Within DFT (PBE), Co2 Ir1 Ni1 (Pmmm) (remark: not the ground state) is found to have a length of lattice vector a of 2.584 Å, a unit-cell edge length b of 3.606 Å, a cell parameter along the c axis of 5.116 Å, a ρ of 12.85 g/cm³, a mean NN distance of 2.502 Å and a smallest first-neighbour distance of nickel of 2.535 Å.
Within DFT (PBEsol), Cd1 F4 Zn1 (Cmmm) (remark: without LO-TO splitting) is found to have a highest Γ-point phonon frequency of 484 cm⁻¹.
Within r2SCAN meta-GGA, Al7As3Sb4 (Cm) is found to have a V/N of 26.5 A^3/atom.
rock salt magnesium oxide was studied in PBE+D3(BJ), where its electron effective mass equals 0.35 m_e.
Within DFT (PBEsol), Al1 Ga1 In2 N4 (P3m1) (-2.4% [0001] uniaxial strain) is found to have an electron effective mass of 0.10 m_e.
C2 Si1 Ti1 (P6_3mc) (biaxially strained by -1.5% in the (0001) plane) was studied in DFT (PBE), where its calculated minimum vertical band gap equals 0.839 eV.
Within DFT (PBEsol), Al4 As3 P1 (R3m) is found to have an elastic stiffness c13 of 40.09 GPa, an elastic stiffness c33 of 146.9 GPa, an elastic stiffness c44 of 36.01 GPa, a Poisson's ratio ν_H in the Hill approximation of 0.271, a Vickers hardness H_V from an empirical formula of 6.181 GPa and a polycrystalline longitudinal sound velocity of 6.201 km/s.
Within r2SCAN meta-GGA, SrHfO3 (P4mm) (remark: doubtful) is found to have a V/N of 13.8 A^3/atom.
Within rev-vdW-DF2, fluorite-type CoSi2 (Fm-3m) (-0.8% biaxial strain in the (001) plane) is found to have a V/N of 12.7 A^3/atom. Experiment gives unstrained CoSi2 (Fm-3m) a volume of 12.87 Å³/atom (diffraction).
Zr3O (P6322) (-1% uniaxial strain along [11-20]) was studied in DFT (PBE), where its density of states N(E) averaged over approximately E_F ± 0.2 eV equals 0.708 states/eV per atom, its strain energy per atom equals 0.720 meV/atom and its applied uniaxial stress (σ > 0 for tension) equals -1.234 GPa.
Within DFT-LDA, SnCdSi2O6 (C2/c) is found to have a directional harmonic mean hole mass ⟨1/m_h*⟩⁻¹ of 1.310 m_e.
Within DFT (PBEsol), NiAs-type cobalt arsenide is found to have a formation energy per atom of -0.34 eV atom⁻¹. Measurements on CoAs (Pnma) find a formation enthalpy of -56.9 kJ/mol.
O4 Ti1 V1 (Pc) (-1.5% [010] uniaxial strain) was studied in DFT (PBEsol), where its distance from Ti to its farthest first-shell neighbor equals 2.117 Å and its mean transverse normal strain equals 0.573 %.
Al1 As1 Ga1 Sb1 (P3m1) (biaxially strained by +1.6% in the (0001) plane) was studied in PBE+D3(BJ) (remark: without LO-TO splitting), where its highest Γ-point phonon frequency equals 314 cm⁻¹.
Ge1 S6 Sr2 Zr1 (P-3m1) was studied in SevenNet-0 (machine-learned potential), where its frequency of the lowest Γ-point optical mode (negative values denote imaginary frequencies) equals -95.38 cm⁻¹.
Within SevenNet-l3i5+D3(BJ) (machine-learned potential), Ge1 O8 Si2 Sn1 (Imm2) is found to have a V/N of 9.4 A^3/atom.